ZrCu (Cm, monoclinic)
functional: PBEsol
DOS within ~0.2 eV of EF: 0.997 states/eV per atom

BiSnSbSe4 (R3m, rhombohedral)
functional: rSCAN
hole eff. mass (directional harmonic avg.): 0.174 m₀

Ni2ZnC (Fm-3m)
functional: PBEsol
remark: doubtful: the cell is unstable against strain in DFT
C11: 214.6 GPa
C12: 201.0 GPa
C44: -232.2 GPa

cotunnite-type strontium hydride (Pnma, orthorhombic)
functional: vdW-DF-C09
average volume per atom: 14.4 Å³ per atom
experiment: volume = 14.93 Å³/atom (293 K, diffraction)

SnFe4Zr2C (P4/mmm, tetragonal)
functional: PBE
remark: doubtful: the average over energy may be far from the value at the Fermi level itself, and can even change the other way
DOS within ~0.2 eV of EF: 0.243 states/eV per atom

ordered Mg0.75Zn0.25SiN2 (P1, triclinic)
functional: PBEsol
electron effective mass: 0.36 m₀

Al3P2As (P3m1, trigonal), -2.4% uniaxial deformation along [0001]
functional: PBE
⟨ε⊥⟩: 0.508 %

potassium stannate (Pnma, orthorhombic), biaxially strained by +3% in the (100) plane
functional: MACE-MPA-0 (machine-learned potential)
average volume per atom: 19.5 Å³ per atom
experiment: unstrained K2SnO3 (Pnma): volume = 17.66 Å³/atom (diffraction)

Ni2CoRuSi8 (R3m, rhombohedral), under an applied pressure of 6 GPa
functional: PBEsol
a: 3.762 Å
length of lattice vector c: 37.72 Å
ρ: 5.410 g/cm3
avg. NN distance rNN: 2.288 Å

Al5InAs6 (P31m, trigonal)
functional: PBE
remark: without LO-TO splitting
highest-frequency Γ mode without LO–TO splitting: 348 1/cm

ordered Na3OCl0.5I0.5 (P4/mmm, tetragonal)
functional: MACE-MPA-0 (machine-learned potential)
formation energy: -1.46 eV per atom

ordered InP0.5Sb0.5 (Cm, monoclinic)
functional: PET-OMat-S (machine-learned potential)
remark: doubtful: it relaxed to a cell whose proportions differ from the given one's by over 8%
average volume per atom: 25.3 Å³ per atom

ordered Zn0.5Hg0.5Se0.5Te0.5 (P3m1, trigonal)
functional: Stillinger-Weber (force field)
shear modulus (VRH average): 20.72 GPa
polycrystalline Young's modulus (Hill): 55.04 GPa
C11: 78.54 GPa
C12: 39.66 GPa
C13: 38.27 GPa
C33: 91.98 GPa

coloradoite (mercury telluride)
functional: PBEsol
polycrystalline longitudinal sound velocity: 2.774 km s⁻¹
transverse elastic wave velocity in the polycrystal: 1.334 km s⁻¹
elastic Debye temperature θD: 137.0 K
experiment: longitudinal speed of sound = 2.76 km/s (298 K), Debye temperature = 141 K (sphalerite)

In5AlN3As3 (Cm), +2.25% uniaxial strain along [010]
functional: PBE
longest Al–X distance (X = first-shell neighbor): 1.930 Å
⟨ε⊥⟩: -0.683 %

MoTiN2 (P3m1, trigonal)
functional: LDA
DOS within ~0.4 eV of EF: 0.452 states/eV per atom

Na3LiS4 (P-6m2)
functional: r2SCAN
computed minimum vertical band gap: 1.490 eV

silver(II) oxide (P4_2/mmc, tetragonal), biaxially strained by +1.5% in the (001) plane
functional: PBEsol
a: 3.275 Å
length of lattice vector c: 5.394 Å
ρ: 7.111 g/cm3
avg. NN distance rNN: 2.121 Å
shortest Ag nearest-neighbour distance: 2.121 Å
longest Ag–X distance (X = first-shell neighbor): 2.121 Å
experiment: unstrained AgO (P21/c): density = 7.5 g/cm³ (298 K)

GeSb2Se2Te2 (R-3m)
functional: MACE-MPA-0 (machine-learned potential)
remark: doubtful: it includes the strain energy of another functional's geometry
formation energy: -0.04 eV per atom

zinc blende aluminum nitride, under an applied pressure of 3 GPa
functional: PBE
ρ: 3.238 g/cm3
avg. NN distance rNN: 1.897 Å
minimum nearest-neighbour distance for Al: 1.897 Å
experiment: AlN (wurtzite, P63mc) at ambient pressure: density = 3.3 g/cm³ (298 K)

MgS (F-43m)
functional: PET-OMat-S (machine-learned potential)
average volume per atom: 23.1 Å³ per atom
experiment: MgS (Fm-3m): volume = 17.61 Å³/atom (diffraction)

MgCu2 (Fd-3m), at 5 GPa
functional: EAM (force field)
average volume per atom: 14.6 Å³ per atom
experiment: MgCu2 (Fd-3m) at ambient pressure: volume = 14.42 Å³/atom (diffraction)

ordered In0.5Ga0.5As0.25Sb0.75 (Cm, monoclinic)
functional: PET-OMat-S+D3(BJ) (machine-learned potential)
shear modulus (VRH average): 24.03 GPa
polycrystalline Young's modulus (Hill): 61.85 GPa
Poisson's ratio (Voigt–Reuss–Hill average): 0.287
estimated Vickers hardness (empirical correlation): 3.629 GPa
polycrystalline longitudinal sound velocity: 3.801 km s⁻¹
transverse elastic wave velocity in the polycrystal: 2.078 km s⁻¹

ordered Sc0.5In0.25Al0.25N (Pmmm, orthorhombic), biaxially strained by -1.5% in the (001) plane
functional: r2SCAN0
computed minimum vertical band gap: 2.977 eV

HgZnTe2 (P-4m2), -3% biaxial strain in the (110) plane
functional: PBE
average volume per atom: 32.2 Å³ per atom

zinc telluride
functional: PBE+D3(BJ)
computed minimum vertical band gap: 1.314 eV
experiment: band gap = 2.39 eV (2 K)

Nb2CSi (Pmmn), on the lattice of Hf2CSi
functional: PBE
avg. NN distance rNN: 2.307 Å
average distance from the Nb site to its 2 nearest neighbors: 2.180 Å

Zn5HgSe6 (P3m1)
functional: SevenNet-0 (machine-learned potential)
lowest zone-center optical phonon frequency (negative if imaginary): 22.06 1/cm

CoNaCl3 (Cmcm, orthorhombic)
functional: PBEsol
magnetic moment: 0.60 μ_B/atom

Si (C2/m), +1.6% biaxial strain in the (001) plane
functional: modified Tersoff (force field)
remark: without LO-TO splitting
highest-frequency Γ mode without LO–TO splitting: 608 1/cm
experiment: unstrained Si (Fd-3m): highest zone-centre phonon = 520 cm⁻¹ (Raman scattering)

ordered PbHf0.5Zr0.5O3 (R3m, rhombohedral), biaxially strained by +2.4% in the (11-20) plane
functional: PBE
remark: doubtful
hole eff. mass (directional harmonic avg.): 1.094 m₀

SnSiO4 (Pc), +1% uniaxial strain along [010]
functional: HSE06@PBE
computed minimum vertical band gap: 5.154 eV